DFT results

Crystal, Symmetry, System, Theory, Remark, Result, measured
CdB2TiO6, "R-3, No. 148", -, DFT-PBEsol, -, stiffness matrix element C13 98.35 GPa; stiffness matrix element C33 158.9 GPa; stiffness matrix element C44 47.91 GPa; Hill-averaged Poisson ratio 0.308; polycrystalline longitudinal elastic wave velocity vl 7.197 km s⁻¹; transverse wave speed cT in a polycrystalline solid 3.788 km s⁻¹, -
LaHfRh2, P4/mmm, -, HISS, -, stiffness matrix element C13 108.6 GPa; stiffness matrix element C33 206.9 GPa; stiffness matrix element C44 22.58 GPa; Hill-averaged Poisson ratio 0.396; polycrystalline longitudinal elastic wave velocity vl 3.968 km s⁻¹; transverse wave speed cT in a polycrystalline solid 1.648 km s⁻¹, -
V2Mo2SSe7, "P3m1, No. 156", -, rVV10, -, stiffness matrix element C13 13.31 GPa; stiffness matrix element C33 51.54 GPa; stiffness matrix element C44 10.88 GPa; highest spin magnetic moment among all atomic sites 0.933 Bohr magnetons; Hill-averaged Poisson ratio 0.263, -
LaHfP2, "R-3m, No. 166", -, DFT-PBEsol, -, "stiffness matrix element C13 85.31 GPa; stiffness matrix element C33 182.0 GPa; stiffness matrix element C44 95.58 GPa; ħω_p (directional average) 4.714 eV; Drude ħω_p (ab-plane component) 4.788 eV; ħω_p,c 4.560 eV", -
TbMn2B2, I4/mmm, -, DFT-PBEsol, not the ground state, stiffness matrix element C13 87.21 GPa; stiffness matrix element C33 202.7 GPa; stiffness matrix element C44 134.3 GPa; highest spin magnetic moment among all atomic sites 6.034 Bohr magnetons; Hill-averaged Poisson ratio 0.341, -
ZnSc2Zr, "P4/mmm, No. 123", -, DFT-PBEsol, -, "stiffness matrix element C13 63.07 GPa; stiffness matrix element C33 105.3 GPa; stiffness matrix element C44 61.03 GPa; ħω_p (directional average) 3.396 eV; Drude ħω_p (ab-plane component) 3.594 eV; ħω_p,c 2.960 eV", -
MgHg2ZnSe4, "R3m, No. 160", -, HISS, -, stiffness matrix element C13 38.16 GPa; stiffness matrix element C33 96.42 GPa; stiffness matrix element C44 17.11 GPa; Hill-averaged Poisson ratio 0.344; polycrystalline longitudinal elastic wave velocity vl 3.623 km s⁻¹; transverse wave speed cT in a polycrystalline solid 1.765 km s⁻¹, -
Ti2NiGa, "P4/mmm, No. 123", -, DFT-PBEsol, -, "stiffness matrix element C13 128.0 GPa; stiffness matrix element C33 209.5 GPa; stiffness matrix element C44 94.48 GPa; ħω_p (directional average) 4.087 eV; Drude ħω_p (ab-plane component) 4.019 eV; ħω_p,c 4.220 eV", -
CoWF6, "R-3, No. 148", -, DFT-PBEsol, -, stiffness matrix element C13 17.95 GPa; stiffness matrix element C33 61.10 GPa; stiffness matrix element C44 30.77 GPa; highest spin magnetic moment among all atomic sites 2.361 Bohr magnetons; Hill-averaged Poisson ratio 0.103; polycrystalline longitudinal elastic wave velocity vl 2.799 km s⁻¹, -
ZrZnIn2, "P4/mmm, No. 123", -, hybrid DFT (HSE06), -, stiffness matrix element C13 56.48 GPa; stiffness matrix element C33 170.8 GPa; stiffness matrix element C44 56.67 GPa; Hill-averaged Poisson ratio 0.243; polycrystalline longitudinal elastic wave velocity vl 4.588 km s⁻¹; transverse wave speed cT in a polycrystalline solid 2.672 km s⁻¹, -
CaLi2S2, "P-3m1, No. 164", -, rev-vdW-DF2, -, stiffness matrix element C13 27.11 GPa; stiffness matrix element C33 97.03 GPa; stiffness matrix element C44 39.65 GPa; Hill-averaged Poisson ratio 0.202; polycrystalline longitudinal elastic wave velocity vl 6.795 km s⁻¹; transverse wave speed cT in a polycrystalline solid 4.153 km s⁻¹, -
HfTa2Mo, "P4/mmm, No. 123", -, DFT-PBEsol, -, "stiffness matrix element C13 134.4 GPa; stiffness matrix element C33 236.8 GPa; stiffness matrix element C44 25.44 GPa; ħω_p (directional average) 6.378 eV; Drude ħω_p (ab-plane component) 6.857 eV; ħω_p,c 5.291 eV", -
ZnSc2O, "R3m, No. 160", -, DFT-PBEsol, -, "stiffness matrix element C13 58.79 GPa; stiffness matrix element C33 190.8 GPa; stiffness matrix element C44 27.41 GPa; ħω_p (directional average) 3.274 eV; Drude ħω_p (ab-plane component) 3.737 eV; ħω_p,c 2.056 eV", -
Ba2CaCl6, "P-62m, No. 189", -, DFT-PBEsol, -, stiffness matrix element C13 29.15 GPa; stiffness matrix element C33 60.49 GPa; stiffness matrix element C44 22.04 GPa; Hill-averaged Poisson ratio 0.310; polycrystalline longitudinal elastic wave velocity vl 4.175 km s⁻¹; transverse wave speed cT in a polycrystalline solid 2.191 km s⁻¹, -
CsCa2InCl6, "R3, No. 146", -, DFT-PBEsol, -, stiffness matrix element C13 17.36 GPa; stiffness matrix element C33 29.48 GPa; stiffness matrix element C44 14.18 GPa; Hill-averaged Poisson ratio 0.315; polycrystalline longitudinal elastic wave velocity vl 3.550 km s⁻¹; transverse wave speed cT in a polycrystalline solid 1.844 km s⁻¹, -
delta′-niobium nitride, "P6_3/mmc, No. 194", under 5 GPa, DFT-PBEsol, -, stiffness matrix element C13 199.3 GPa; stiffness matrix element C33 691.5 GPa; stiffness matrix element C44 226.4 GPa; Hill-averaged Poisson ratio 0.249; polycrystalline longitudinal elastic wave velocity vl 8.721 km s⁻¹; transverse wave speed cT in a polycrystalline solid 5.043 km s⁻¹, "NbN (hexagonal epsilon-NbN, P63/mmc) at ambient pressure: Poisson's ratio = 0.272 (ceramic, 300 K, ultrasonic interferometry), longitudinal speed of sound = 8.77 km/s (ceramic, 300 K, ultrasonic interferometry), transverse speed of sound = 4.91 km/s (ceramic, 300 K, ultrasonic interferometry)"
TaW, P4/nmm, -, DFT (r2SCAN), -, stiffness matrix element C13 182.3 GPa; stiffness matrix element C33 366.9 GPa; stiffness matrix element C44 94.72 GPa; Hill-averaged Poisson ratio 0.328; polycrystalline longitudinal elastic wave velocity vl 4.640 km s⁻¹; transverse wave speed cT in a polycrystalline solid 2.349 km s⁻¹, -
Ca2TeI2, "R-3m, No. 166", -, rVV10, -, stiffness matrix element C13 12.68 GPa; stiffness matrix element C33 30.27 GPa; stiffness matrix element C44 9.51 GPa; Hill-averaged Poisson ratio 0.270, -
CsSbS2, R-3m, -, DFT-PBEsol, -, stiffness matrix element C13 29.28 GPa; stiffness matrix element C33 82.36 GPa; stiffness matrix element C44 27.23 GPa; Hill-averaged Poisson ratio 0.262; polycrystalline longitudinal elastic wave velocity vl 4.001 km s⁻¹; transverse wave speed cT in a polycrystalline solid 2.271 km s⁻¹, -
BeCu2SiTe4, "I-4, No. 82", -, DFT-PBEsol, -, stiffness matrix element C13 48.26 GPa; stiffness matrix element C33 88.43 GPa; stiffness matrix element C44 41.46 GPa; Hill-averaged Poisson ratio 0.282; polycrystalline longitudinal elastic wave velocity vl 4.264 km s⁻¹; transverse wave speed cT in a polycrystalline solid 2.348 km s⁻¹, -
Ac2SH4, "R-3m, No. 166", -, DFT-PBEsol, -, stiffness matrix element C13 33.69 GPa; stiffness matrix element C33 119.2 GPa; stiffness matrix element C44 29.30 GPa; Hill-averaged Poisson ratio 0.260; polycrystalline longitudinal elastic wave velocity vl 4.127 km s⁻¹; transverse wave speed cT in a polycrystalline solid 2.352 km s⁻¹, -
LuRuZn2, "I4/mmm, No. 139", -, DFT-PBEsol, -, "stiffness matrix element C13 103.9 GPa; stiffness matrix element C33 164.7 GPa; stiffness matrix element C44 73.26 GPa; ħω_p (directional average) 5.000 eV; Drude ħω_p (ab-plane component) 5.230 eV; ħω_p,c 4.505 eV", -
ordered Sr0.25Ca0.75S, "P4/mmm, No. 123", -, BEEF-vdW, -, stiffness matrix element C13 21.49 GPa; stiffness matrix element C33 114.2 GPa; stiffness matrix element C44 31.33 GPa; Hill-averaged Poisson ratio 0.216; polycrystalline longitudinal elastic wave velocity vl 6.002 km s⁻¹; transverse wave speed cT in a polycrystalline solid 3.612 km s⁻¹, -
Ba3S2Se, P-3m1, -, DFT (LDA), -, stiffness matrix element C13 36.99 GPa; stiffness matrix element C33 71.54 GPa; stiffness matrix element C44 37.62 GPa; Hill-averaged Poisson ratio 0.270; polycrystalline longitudinal elastic wave velocity vl 4.179 km s⁻¹; transverse wave speed cT in a polycrystalline solid 2.345 km s⁻¹, -
LaPdNiZn, "R3m, No. 160", -, hybrid DFT (HSE06), -, stiffness matrix element C13 56.13 GPa; stiffness matrix element C33 121.0 GPa; stiffness matrix element C44 24.78 GPa; Hill-averaged Poisson ratio 0.339; polycrystalline longitudinal elastic wave velocity vl 3.914 km s⁻¹; transverse wave speed cT in a polycrystalline solid 1.932 km s⁻¹, -
ZnTiN2 (zinc titanium nitride), "I-42d, No. 122", -, DFT-PBEsol, -, stiffness matrix element C13 150.2 GPa; stiffness matrix element C33 228.7 GPa; stiffness matrix element C44 80.13 GPa; Hill-averaged Poisson ratio 0.349; polycrystalline longitudinal elastic wave velocity vl 7.079 km s⁻¹; transverse wave speed cT in a polycrystalline solid 3.410 km s⁻¹, -
LaAuO, P4/nmm, -, hybrid DFT (HSE06), -, stiffness matrix element C13 55.12 GPa; stiffness matrix element C33 109.2 GPa; stiffness matrix element C44 9.33 GPa; Hill-averaged Poisson ratio 0.367; polycrystalline longitudinal elastic wave velocity vl 3.337 km s⁻¹; transverse wave speed cT in a polycrystalline solid 1.530 km s⁻¹, -
Na4BaSb2, "R-3m, No. 166", -, DFT-PBEsol, -, stiffness matrix element C13 11.93 GPa; stiffness matrix element C33 37.33 GPa; stiffness matrix element C44 12.85 GPa; Hill-averaged Poisson ratio 0.235; polycrystalline longitudinal elastic wave velocity vl 3.513 km s⁻¹; transverse wave speed cT in a polycrystalline solid 2.067 km s⁻¹, -
ordered MgS0.8Se0.2, "I4/mmm, No. 139", -, DFT-PBEsol, -, stiffness matrix element C13 39.11 GPa; stiffness matrix element C33 146.2 GPa; stiffness matrix element C44 51.30 GPa; Hill-averaged Poisson ratio 0.217; polycrystalline longitudinal elastic wave velocity vl 6.891 km s⁻¹; transverse wave speed cT in a polycrystalline solid 4.143 km s⁻¹, -
CaLa2ZrO6, "R-3, No. 148", -, SG4, -, stiffness matrix element C13 39.60 GPa; stiffness matrix element C33 139.2 GPa; stiffness matrix element C44 48.66 GPa; Hill-averaged Poisson ratio 0.260; polycrystalline longitudinal elastic wave velocity vl 5.526 km s⁻¹; transverse wave speed cT in a polycrystalline solid 3.146 km s⁻¹, -
Li2GaBSe4, "I-4, No. 82", -, DFT-PBEsol, -, stiffness matrix element C13 40.50 GPa; stiffness matrix element C33 57.87 GPa; stiffness matrix element C44 33.24 GPa; Hill-averaged Poisson ratio 0.301; polycrystalline longitudinal elastic wave velocity vl 4.208 km s⁻¹; transverse wave speed cT in a polycrystalline solid 2.244 km s⁻¹, -
VW3, "P4/mmm, No. 123", -, hybrid DFT (HSE06), -, stiffness matrix element C13 190.4 GPa; stiffness matrix element C33 519.8 GPa; stiffness matrix element C44 109.9 GPa; Hill-averaged Poisson ratio 0.312; polycrystalline longitudinal elastic wave velocity vl 5.350 km s⁻¹; transverse wave speed cT in a polycrystalline solid 2.795 km s⁻¹, -